Computed values

[DFT-PBE] ordered GaP₀.₅Sb₀.₅ (space group #123): mean atomic volume = 21.3 Å³ per atom
[MACE-MPA-0 (machine-learned potential)] GaMn₃N (space group #221), (001) in-plane biaxial strain of +0.5%: mean atomic volume = 11.1 Å³ per atom; vs measured: unstrained GaMn3N (Pm-3m): volume = 11.85 Å³/atom (diffraction)
[GFN1-xTB (tight binding)] Ti₂CN (space group #65): mean atomic volume = 9.5 Å³ per atom
[PET-OMat-S (machine-learned potential)] ordered Si₀.₅Sn₀.₅ (space group #225): mean atomic volume = 22.7 Å³ per atom
[DFT-PBE] ordered Cs₀.₅Rb₀.₅Cl (space group #166): mean atomic volume = 40.9 Å³ per atom
[MACE-MPA-0+D3(BJ) (machine-learned potential)] ordered Ge₀.₅Si₀.₅S₂ (space group #82), +3.6% [110] uniaxial strain: mean atomic volume = 22.7 Å³ per atom
[DFT-PBE] Cu₃Ni (space group #65), (100) in-plane biaxial strain of -1.2%: mean atomic volume = 11.6 Å³ per atom
[Tersoff (force field)] C₂Si (space group #156), (0001) in-plane biaxial strain of -1.2%: mean atomic volume = 8.9 Å³ per atom
[MACE-MPA-0 (machine-learned potential)] TaTiGe₂Si₂ (space group #22), (001) in-plane biaxial strain of +1.6%: mean atomic volume = 15.6 Å³ per atom
[DFT-PBE] GeSiO4 (space group C2), -3% uniaxial strain along [001]: mean atomic volume = 15.6 Å³ per atom
[rev-vdW-DF2] ordered Sn₀.₅Ge₀.₅C₄ (space group #160): mean atomic volume = 8.9 Å³ per atom
[DFT-PBE] FeKSe₂ (space group #15), (001) in-plane biaxial strain of -1.5% (remark: not the ground state): mean atomic volume = 27.1 Å³ per atom
[DFT-PBE] NiCo₃Si₈ (space group #12): mean atomic volume = 12.9 Å³ per atom
[SevenNet-0 (machine-learned potential)] CuBa₂Te₃ (space group #174): mean atomic volume = 48.0 Å³ per atom
[SevenNet-0 (machine-learned potential)] SnHfSr₂O₆ (space group #123): mean atomic volume = 14.1 Å³ per atom
[DFT-r2SCAN] tetragonal TiCaO₃, -2% [110] uniaxial strain: mean atomic volume = 11.1 Å³ per atom; vs measured: unstrained TiCaO3 (I4/mcm): volume = 11.76 Å³/atom (298 K, diffraction)
[PET-OMat-S (machine-learned potential)] InGa₅P₄As₂ (space group #8): mean atomic volume = 22.7 Å³ per atom
[PET-MAD-S 1.6 (machine-learned potential)] cubic TiSrO₃, P = 4 GPa: mean atomic volume = 11.7 Å³ per atom; vs measured: TiSrO3 (Pm-3m) at ambient pressure: volume = 11.85 Å³/atom (diffraction)
[TPSS] CuSbF₄ (space group #166): mean atomic volume = 13.6 Å³ per atom
[PET-OMAD-S (machine-learned potential)] Na2LiScF6 (space group Fm-3m): mean atomic volume = 12.4 Å³ per atom
[PET-OMat-S (machine-learned potential)] PtCo3V2Si2 (space group Pm): mean atomic volume = 12.5 Å³ per atom
[GFN1-xTB (tight binding)] ordered Hf₀.₂₅Ti₀.₇₅O₂ (space group #21): mean atomic volume = 10.7 Å³ per atom
[DFT-PBEsol] hexagonal InNi₂, P = 10 GPa: mean atomic volume = 12.7 Å³ per atom; vs measured: InNi2 (P63/mmc) at ambient pressure: volume = 12.97 Å³/atom (diffraction)
[GFN1-xTB (tight binding)] ordered Ga₀.₈₇₅Al₀.₁₂₅As (space group #115): mean atomic volume = 23.8 Å³ per atom
[PET-MAD-S 1.6 (machine-learned potential)] NbTiC2 (space group P4/mmm): mean atomic volume = 10.8 Å³ per atom
[rev-vdW-DF2] ScGe₂SbS₅ (space group #156), (0001) in-plane biaxial strain of -2%: mean atomic volume = 20.8 Å³ per atom
[DFT-PBE] AlV3O6 (space group R3), -1.2% uniaxial strain along [0001]: mean atomic volume = 9.8 Å³ per atom
[DFT-PBE] rocksalt TiN (space group #225): mean atomic volume = 9.6 Å³ per atom; vs measured: volume = 9.49 Å³/atom (diffraction)
[MACE-MPA-0 (machine-learned potential)] AlIn₅Ni₃ (space group #156): mean atomic volume = 19.5 Å³ per atom
[MACE-MPA-0 (machine-learned potential)] Ni₂Pt₂SiGe₃ (space group #6), (001) in-plane biaxial strain of -1%: mean atomic volume = 14.8 Å³ per atom
[PET-OMAD-S+D3(BJ) (machine-learned potential)] ordered W₀.₇₅Mo₀.₂₅S₂ (space group #44), (010) in-plane biaxial strain of +1.5%: mean atomic volume = 16.9 Å³ per atom
[DFT-PBEsol] olivine FeLiPO₄, +0.5% [100] uniaxial strain (remark: not the ground state): mean atomic volume = 10.2 Å³ per atom; vs measured: unstrained FeLiPO4 (Pnma): volume = 10.41 Å³/atom (diffraction)